Simulation summary

* Mo13 Nb3 in Amm2, (001) in-plane biaxial strain of -2.4%, no out-of-plane cell relaxation: r2SCAN average nearest-neighbor distance ⟨d$_{NN}$⟩ 2.673 Å, distance from niobium to the closest atom in its first coordination shell 2.684 Å, longest Nb–X distance (X = first-shell neighbor) 2.741 Å
* Al1 P1 Se1 Zn1 in R3m: HSE06 V/N 21.6 Å³ per atom
* Ag2 Cu3 Ni1 Sn2 in Pm: r2SCAN V/N 15.4 Å³ per atom
* Co1 Mn1 Ru2 in I4/mmm: PBEsol+DMFT (remark: not the ground state) maximum dynamically screened moment of a d shell in the paramagnetic state 1.325 μB, maximum short-time (τ = 0) d-shell moment 2.424 μB, quasiparticle mass enhancement 1.946
* Sc2In4Te3S5 in Pm, +2.25% shear strain between [100] and [010]: r2SCAN+D3(BJ) average nearest-neighbor distance ⟨d$_{NN}$⟩ 2.569 Å, distance from scandium to the closest atom in its first coordination shell 2.501 Å, longest Sc–X distance (X = first-shell neighbor) 2.997 Å
* As3 In7 P4 in R3m, ordered R3m structure with 29% unlike-atom pairs: SevenNet-l3i5 (machine-learned potential) E$_{form}$ -0.22 eV/atom
* Ag1 Mg5 Rh1 in P4/mmm: HSE06 bulk modulus K 57 GPa
* Co2 Pb1 Sn3 in Fmm2: r2SCAN electronic density of states near the Fermi level (within about 0.2 eV) 0.496 states/eV per atom, G$_H$ 52.65 GPa, polycrystalline Young's modulus (Hill) 135.4 GPa, Poisson's ratio (Voigt–Reuss–Hill average) 0.286, v$_L$ (polycrystal) 4.169 km s⁻¹, S-wave velocity of the polycrystalline material 2.283 km s⁻¹
* C$_4$H$_{12}$CuN$_2$O$_4$ in P2$_1$/c, under 2 GPa: PBEsol+D3(BJ) harmonic mean of the directional hole effective masses 4.844 m₀, largest on-site spin moment 0.556 μB
* Ag1 Mg1 Pt3 Si1 in R3m: PET-OMAD-S (machine-learned potential) elastic stiffness coefficient c$_{44}$ 55.23 GPa, Poisson's ratio (Voigt–Reuss–Hill average) 0.321, v$_L$ (polycrystal) 4.488 km s⁻¹, S-wave velocity of the polycrystalline material 2.307 km s⁻¹, Debye temperature Θ$_D$ from the average sound velocity 306.7 K
* Al1 Co4 Fe2 Ge1 in P4/nmm: PBEsol electronic density of states near the Fermi level (within about 0.4 eV) 0.841 states/eV per atom, DOS spin polarization near E$_F$ -53.38 %, largest on-site spin moment 2.784 μB
* Ge3Si2C in P3m1, -1% biaxial strain in the (10-10) plane: GFN1-xTB (tight binding) V/N 19.6 Å³ per atom
* Al1 In3 Mo2 Sc1 in Cm: PET-OMat-S (machine-learned potential) S-wave velocity of the polycrystalline material 2.829 km s⁻¹, Debye temperature Θ$_D$ from the average sound velocity 348.3 K
* Co2 Pt1 in Cmcm, -1.2% [100] uniaxial strain: PBEsol electronic density of states near the Fermi level (within about 0.2 eV) 0.773 states/eV per atom, DOS spin polarization near E$_F$ -61.52 %, largest on-site spin moment 1.745 μB, magnetocrystalline anisotropy energy (MAE, easy axis positive) 0.510 meV/atom, MAE density (easy axis if positive) 6.788 MJ/m³, orbital moment m$_{orb}$ of the most strongly magnetic element 0.052 μB
* LaCuGa3 in I4mm: r2SCAN V/N 19.1 Å³ per atom; vs measured: volume 19.17 Å³/atom (293 K, diffraction)
* Y6ScGaN8 in P2/m: MACE-MPA-0 (machine-learned potential) bulk modulus K 150 GPa
* AgInS$_2$ (silver indium disulfide) in P3m1, using the AgInSe$_2$ cell parameters: PBEsol average Fermi velocity 2.834 10⁵ m/s
* As2 Ca1 Cu2 Sr1 in P$\bar{3}$m1: r2SCAN V/N 21.1 Å³ per atom
* Ag3Au3In2 in C2: PBEsol (remark: doubtful) electronic density of states near the Fermi level (within about 0.4 eV) 0.315 states/eV per atom
* S3 Se7 Sn3 W2 in P3m1: r2SCAN+rVV10 electronic density of states near the Fermi level (within about 0.4 eV) 0.257 states/eV per atom
* PbTa$_2$O$_6$ (lead metatantalate) in P4/mmm: optB88-vdW bulk modulus K 214 GPa
* Mo2IrO6 in P-3m1: r2SCAN (remark: not the ground state) crystal density 8.918 g/cc, average nearest-neighbor distance ⟨d$_{NN}$⟩ 2.100 Å, length of lattice vector a 3.515 Å, unit-cell parameter c 8.354 Å, mean bond length between the Mo site and its 8 nearest neighbours 2.142 Å
* C$_4$H$_7$N$_3$S$_2$ in P2$_1$/c: rVV10 E$_{form}$ -0.02 eV/atom
* B6 Hf2 Mg1 in P6/mmm: PBEsol electronic density of states near the Fermi level (within about 0.2 eV) 0.160 states/eV per atom, G$_H$ 213.3 GPa, polycrystalline Young's modulus (Hill) 487.2 GPa, elastic stiffness coefficient c$_{11}$ 553.2 GPa, elastic stiffness coefficient c$_{12}$ 80.22 GPa, elastic stiffness coefficient c$_{13}$ 86.08 GPa